Computed values

HSE06 predicts that 15R-zinc monosulfide (started as R3m (form 2)) has a calculated E_g^dir of 3.272 eV. In experiments on ZnS (sphalerite, F-43m), the band gap is 3.6 eV (at Γ). r2SCAN gives SnHf₂SiO₈ (space group I-4m2) (+1.2% uniaxial strain along [110]) a strain-induced change in total energy of 0.738 meV/atom and a uniaxial stress σ (positive in tension) of 1.673 GPa. PBE gives Mg₄BaSi₃ (space group P4/mmm) a B_0 of 52 GPa. HSE06@PBE gives a 2D sheet of SnGeSeTe (+1.6% uniaxial strain along a shortest lattice vector) a calculated band gap of 0.94 eV. HSEsol predicts that marcasite-type ruthenium diarsenide (space group Pnnm) (at 4 GPa) has a calculated E_g^dir of 1.429 eV. rev-vdW-DF2 gives ScBN₂ (space group Pmmn) an E_form of -0.99 eV/atom. rev-vdW-DF2 predicts that Sn2AsF (space group Pmn21) (at 0.5 GPa) has a mean atomic volume of 25.0 Å^3/atom. PBEsol gives Ruddlesden-Popper Ba2SnO4 (space group I4/mmm) (-1.5% biaxial strain in the (001) plane) a calculated band gap of 2.79 eV. r2SCAN gives Sn₂Ge₃S₂Te₃ (space group Cm) a lattice parameter a of 7.741 Å, a lattice constant b of 4.161 Å, a lattice parameter c of 16.97 Å, a mass density of 5.510 g/cc, a mean nearest-neighbor separation of 2.709 Å and a β (conventional cell) of 95.77 deg. PBE predicts that Sn₃GeO₈ (space group Pmmm) has a total energy with respect to the Pmm2-ordered phase of 11.64 meV/atom. PET-OMAD-S (machine-learned potential) gives PbTi₂C MAX phase a mean atomic volume of 15.2 Å^3/atom. PBEsol predicts that a 2D sheet of V₂Se₃Te (-2.4% biaxial strain in its plane) has a magnetic moment per atom of 0.32 μB per atom. PBE gives 4H-germanium (started as P63/mmc) a B_0 of 60 GPa. In experiments on Ge (diamond, Fd-3m), the bulk modulus is 76 GPa. GW (G₀W₀@PBE) predicts that Ge₄Se₃Te (space group Pm) has a calculated E_g^dir of 1.109 eV. PBE gives SrAg4PbO4 (space group C2) (-1.5% biaxial strain in the (010) plane) a calculated band gap of 1.76 eV. r2SCAN gives a 2D sheet of TiSSe (on the lattice of MoSSe) an E_vac − E_VBM of 5.81 eV. WC gives BiInBa (space group P6₃/mmc) an E_form of -0.59 eV/atom. PBEsol predicts that a sheet of Fe2PCl (+1% uniaxial strain along a shortest lattice vector) (remark: doubtful: the cells may differ in a second way, such as a distortion that only some of them made, so their differences needn't come from the stated change) has a mean nearest-neighbor separation of 2.296 Å, a z_max − z_min of the atomic positions of 3.196 Å, a shortest Fe nearest-neighbour distance of 2.267 Å, a longest Fe bond length in the first coordination shell of 2.392 Å and a transverse in-plane strain ε_trans of -2.933 %. PBE+D3(BJ) predicts that Ga₂In₂SSe₃ (space group P3m1) (remark: without LO-TO splitting) has a highest phonon wavenumber at q = 0 (without LO–TO splitting) of 287 cm⁻¹. GW (G₀W₀@PBE) predicts that AlInS₃ (space group Cm) (-2% uniaxial strain along [010]) has a calculated band gap of 1.77 eV. PBE predicts that Fe₄YSi₂ (space group Pmn2₁) has a mean atomic volume of 13.5 Å^3/atom. LDA gives AlGa₃N₄ (space group Cm) (+1% biaxial strain in the (100) plane) a calculated E_g^dir of 2.426 eV. As measured, AlGa3N4 (alloy, P63mc) has a band gap of 3.95 eV (film, 106 nm, 300 K, spectroscopic ellipsometry). PBEsol predicts that InAl2NP2 (space group I-4m2) has a calculated E_g^dir of 0.196 eV. HSEsol gives CrMo₃N₄ (space group C2/m) (at 15 GPa) a magnetic moment per atom of 0.00 μB per atom.